Within LDA, cubic cesium thallium fluoride (CsTlF3) in Fm-3m (ε_biax = -1% in the (001) plane) is found to have a theoretical direct band gap of 2.121 eV.

rhombohedral AlBP2 in R3m was studied in LDA, where its atomic volume equals 15.6 Å³/atom.

Within PBEsol, orthorhombic SiO2 in Ima2 (ε_biax = +1% in the (001) plane) is found to have an atomic volume of 18.6 Å³/atom. Measurements on unstrained SiO2 (P3221) find a volume of 13.03 Å³/atom (diffraction).

Within PET-MAD-S 1.6 (machine-learned potential), orthorhombic indium gallium antimonide (In2GaSb3) in Imm2 is found to have an atomic volume of 32.9 Å³/atom.

bcc Fe was studied in PBEsol, where its net magnetization equals 2.12 Bohr magnetons per atom. When it is measured, the saturation moment per atom is 2.2 μB (bcc, 0 K).

Within LDA, cubic Hf4CN3 in Pm-3m is found to have a DOS within ~0.2 eV of E_F of 0.271 states/eV per atom.

Ag4PdNiSn2 in Pm was studied in PBEsol, where its length of lattice vector a equals 4.857 Å, its b lattice parameter equals 4.613 Å, its unit cell dimension c equals 5.949 Å, its mass per unit volume equals 10.39 g cm⁻³, its average distance from each atom to its closest neighbor equals 2.783 Å and its angle between the a and c axes of the conventional cell equals 90.29 °.

Within PET-OMat-S (machine-learned potential), trigonal Ru2CoNi intermetallic in P3m1 is found to have a ΔH_f of 0.12 eV per atom.

hexagonal Co6BGe4 in P6_3/mmc was studied in PBE, where its length of lattice vector a equals 5.053 Å and its unit cell dimension c equals 12.53 Å.

Within vdW-DF2, hexagonal tungsten niobium oxide (WNbO4) in P-6m2 is found to have a DOS within ~0.2 eV of E_F of 0.428 states/eV per atom.

tetragonal LaTiO2S in P4/mmm (at a pressure of 12 GPa) was studied in AM05, where its DOS within ~0.2 eV of E_F equals 0.337 states/eV per atom.

monoclinic ordered W0.5Mo0.5Te2 in P2_1/m (ε_biax = +2.4% in the (001) plane) was studied in rVV10, where its distance from Te to its farthest first-shell neighbor equals 2.931 Å and its relative change in the (001) interplanar spacing equals -2.942 %.

Within PBEsol, cubic sodium magnesium fluoride (NaMgF3) in Pm-3m is found to have a VRH Poisson's ratio of 0.251, a v_L (polycrystal) of 6.813 km/s, a v_t (polycrystal) of 3.930 km/s and a θ_D^el of 568.0 K.

Ti2Nb3N5 in R-3m (-1% biaxial strain in the (11-20) plane) was studied in MACE-MPA-0 (machine-learned potential), where its atomic volume equals 10.2 Å³/atom.

3C-SiC was studied in PBEsol, where its relative total energy (R3m phase taken as zero) equals 0.39 meV/atom.

Within rev-vdW-DF2, rhombohedral GeSb2S2Te2 in R3m (at a pressure of 4 GPa) is found to have an atomic volume of 24.3 Å³/atom.